| Crystal | Space group | System | Method | Remark | Result | observed |
|---|---|---|---|---|---|---|
| Ba2Ca2As2O | I4/mmm | - | DFT (PBEsol) | - | ΔH_f -1.76 eV atom⁻¹ | - |
| Cs2ZnSiTe4 | I-42m | - | r2SCAN meta-GGA | - | effective mass of electrons 0.44 mₑ | - |
| FeSb2 | I4/mcm | on the lattice of FeBi2 | r2SCAN meta-GGA | without LO-TO splitting | highest-frequency Γ mode without LO–TO splitting 105 1/cm | unstrained FeSb2 (orthorhombic Pnnm): highest zone-centre phonon 276.9 cm⁻¹ (single crystal, 5 K, infrared reflectance) |
| Fe2RuAl3 | P4/mmm | - | rev-vdW-DF2 | - | electronic DOS in a window of about ±0.4 eV centered on the Fermi energy 1.013 states/eV per atom; spin polarisation in the vicinity of the Fermi level -41.73 %; largest local magnetic moment (spin contribution) 0.733 Bohr magnetons | - |
| TaNb | Cmmm | - | PET-OMAD-S (machine-learned potential) | - | VRH shear modulus G 22.08 GPa; isotropic Young's modulus in the Voigt–Reuss–Hill (VRH) scheme 63.35 GPa; VRH Poisson's ratio 0.434; longitudinal wave velocity of the polycrystalline aggregate 3.840 km/s; polycrystalline transverse sound velocity 1.308 km/s; Debye temperature from elastic constants 170.2 K | TaNb (alloy, Im-3m): Debye temperature 260 K (calorimetric, low-temperature specific heat) |
| Li2TaNbO6 | Amm2 | +1% biaxial strain in the (001) plane | vdW-DF2 | - | elastic strain energy 1.174 meV atom⁻¹; mean biaxial stress (tension positive) 1.295 GPa | - |
| Cs2SiGeH6 | Pm | on the lattice of Rb2SiGeH6 | r2SCAN meta-GGA | - | theoretical energy gap 2.13 eV | - |
| wurtzite CdTe | P6_3mc | +3% shear strain between [11-20] and [1-100] | r2SCAN meta-GGA | - | lowest optical-branch frequency at the BZ center (negative for an imaginary mode) 27.96 1/cm | - |
| Co5Al4Sn | P4/mmm | - | DFT (PBEsol) | without LO-TO splitting | highest-frequency Γ mode without LO–TO splitting 412 1/cm | - |
| CsAcSeS | P2/m | - | HSE06 hybrid DFT | doubtful: it includes the strain energy of another functional's geometry | formation energy referenced to the R-3m phases of CsAcS2 and CsAcSe2 8.244 meV atom⁻¹ | - |
| Rb2AgAuTe2 | P-6m2 | on the lattice of K2AgAuTe2 | MACE-MPA-0 (machine-learned potential) | without LO-TO splitting | highest-frequency Γ mode without LO–TO splitting 148 1/cm | - |
| Sr2Cr3As2O2 | I-4m2 | -2% biaxial strain in the (001) plane | HSE06 hybrid DFT | - | cell volume per atom 17.1 A^3/atom | - |
| AlB4N4P | R3m | +3.6% shear strain between [11-20] and [1-100] | PET-OMat-S (machine-learned potential) | without LO-TO splitting | highest-frequency Γ mode without LO–TO splitting 1147 1/cm | - |
| NbCo2Zn | Fm-3m | -1.2% biaxial strain in the (001) plane | r2SCAN meta-GGA | - | cell volume per atom 12.6 A^3/atom | - |
| K3AgBr2 | I4/mmm | - | DFT (PBEsol) | - | cell volume per atom 36.7 A^3/atom | - |
| BaMgSe2 | Cmcm | - | DFT (PBEsol) | - | directional harmonic mean hole mass ⟨1/m_h*⟩⁻¹ 0.507 mₑ | - |